Calculated properties

formula & space group & system & measured & theory & remark & result \\
\hline
MgScLuO₄ (magnesium scandium lutetium oxide) & #107 & - & - & PBEsol & - & volumetric mass density 6.644 g/cm³; mean distance to the closest neighbouring atom 1.922 angstrom; unit-cell parameter a 3.718 angstrom; c-axis lattice parameter 11.14 angstrom; mean first-shell distance ⟨R⟩ for the Sc site 1.912 angstrom \\
ZnMgSSe & #156 & - & - & GW (G0W0@PBE) & - & computed bandgap 3.1 eV \\
BaCaF₄ (barium calcium fluoride) & #166 & under biaxial strain of +0.75% in the (112̄0) plane & - & PBE & - & V/N 18 A^3/atom \\
cubic SnBaO₃ & - & - & volume 13.87 Å³/atom (diffraction) & r²SCAN & - & V/N 14 A^3/atom \\
GaBNAs & #187 & ε = +2% along [112̄0], all other strain components zero & - & LDA & without LO-TO splitting & maximum zone-center phonon frequency (no LO-TO splitting) 898 cm⁻¹ \\
AlGa₂Sb₂As & #156 & - & - & PBEsol & - & volumetric mass density 5.032 g/cm³; mean distance to the closest neighbouring atom 2.551 angstrom; unit-cell parameter a 4.224 angstrom; c-axis lattice parameter 10.36 angstrom; mean Sb-site bond distance (CN = 4) 2.621 angstrom \\
InBN2 & R3 & at 10 GPa & - & r2SCAN+D3(BJ) & - & V/N 11 A^3/atom \\
HfNb2CrC4 & R3m & - & - & LDA (VWN) & - & density of electronic states g(E) within roughly 0.2 eV on either side of the Fermi level 0.491 states/eV per atom; spin polarization ratio near the Fermi energy 24.10 %; max. atomic spin moment ms 1.558 μB \\